CaCoCrWSe6 in P3m1, No. 156 | DFT (r2SCAN) | ΔHf -0.75 eV atom⁻¹
Ca2Fe3IrSi4 in P1, No. 1 | DFT (r2SCAN) | crystallographic density Dx 5.71 g/cm^3 | signed distance to the hull of all other phases (positive above) 34 meV atom⁻¹ | cohesive energy (E_coh) 4.91 eV atom⁻¹ | DOS(EF) 0.42 per eV per atom
La2MnRh4B4 in Fmmm, No. 69 | DFT (r2SCAN) | net magnetic moment μ 0.00 Bohr magnetons per atom
Ac3Fe2Ge6 in P-4m2, No. 115 | DFT (r2SCAN) | volume per atom 22.9 Å^3/atom
CrTiO4 in I-4, No. 82 | r2SCAN+U | incompressibility 217 GPa
Y3MgSn2 in Cmcm, No. 63 | DFT (r2SCAN) | crystallographic density Dx 5.26 g/cm^3 | signed distance to the hull of all other phases (positive above) 75 meV atom⁻¹ | cohesive energy (E_coh) 4.11 eV atom⁻¹ | DOS(EF) 0.39 per eV per atom
Fe2VO5 in P4122 | r2SCAN+U | rigidity modulus 50 GPa | Young's modulus 136 GPa
rock-salt ScAs in Fm-3m | DFT (r2SCAN) | crystallographic density Dx 4.85 g/cm^3 | signed distance to the hull of all other phases (positive above) -408 meV atom⁻¹ | cohesive energy (E_coh) 5.04 eV atom⁻¹ | DOS(EF) 0.11 per eV per atom; vs expt.: cohesive energy 945 kJ/mol, or 4.9 eV per atom (heats of formation)
FeSnSe3 in P21/m | r2SCAN+rVV10 | ΔHf -0.37 eV atom⁻¹
AgAlO3 in Pmma, No. 51 | DFT (r2SCAN) | net magnetic moment μ 0.00 Bohr magnetons per atom
Ni(SH)Br in Pmn21, No. 31 | r2SCAN+rVV10 | ΔHf -0.46 eV atom⁻¹
TaMn3C in Pm-3m, No. 221 | DFT (r2SCAN) | ΔHf 0.02 eV atom⁻¹
ZrTi2Ni3As in Pmmn, No. 59 | DFT (r2SCAN) | crystallographic density Dx 7.32 g/cm^3 | signed distance to the hull of all other phases (positive above) 110 meV atom⁻¹ | cohesive energy (E_coh) 5.18 eV atom⁻¹ | DOS(EF) 0.66 per eV per atom
Ruddlesden-Popper Sr3Fe2O6 in I4/mmm | hybrid DFT (HSE06) | net magnetic moment μ 0.00 Bohr magnetons per atom
SnIr2O7 in Pm, No. 6 | r2SCAN+rVV10 | ΔHf -1.15 eV atom⁻¹
HoCr2O5 in P-1 | r2SCAN+U (remark: 4f moments left out) | maximum on-site magnetic moment 2.44 μB
Cd2AuSbS4 in P-3m1, No. 164 | DFT (r2SCAN) | incompressibility 58 GPa
Zn2V2O7 (zinc pyrovanadate) in P-1, No. 2 | DFT (r2SCAN) | crystallographic density Dx 4.33 g/cm^3 | signed distance to the hull of all other phases (positive above) 52 meV atom⁻¹ | cohesive energy (E_coh) 5.12 eV atom⁻¹
CoGaNbO6 in P-1, No. 2 | r2SCAN+U | volume per atom 9.9 Å^3/atom
zabuyelite (dilithium carbonate) in C2/c, No. 15 | hybrid DFT (HSE06) | computed band gap 7.28 eV; vs expt.: optical gap 7.5 eV (roughly, between 7.1 and 7.6 eV by the onset's assumed shape, at 295 K, by reflection electron energy loss spectroscopy)
BaYGe2 in P4/mmm | DFT (r2SCAN) | crystallographic density Dx 5.31 g/cm^3 | signed distance to the hull of all other phases (positive above) 208 meV atom⁻¹ | cohesive energy (E_coh) 4.12 eV atom⁻¹ | DOS(EF) 0.46 per eV per atom
Y4Ge in P21/c, No. 14, without spin polarization | DFT (r2SCAN) | ΔHf -0.41 eV atom⁻¹
AgTiO2 in R-3m, No. 166 | r2SCAN+U | volume per atom 14.8 Å^3/atom
PdC (palladium monocarbide) in R-3m, No. 166 | r2SCAN+rVV10 | ΔHf 0.33 eV atom⁻¹